Computed values

CdSb2 (space group Pna21, no. 33)
functional: PET-OMAD-S (machine-learned potential)
mean atomic volume: 35.1 A^3/atom

FeB-type NiY
functional: PBE
mean atomic volume: 20.1 A^3/atom
experiment: volume = 20.34 Å³/atom (diffraction)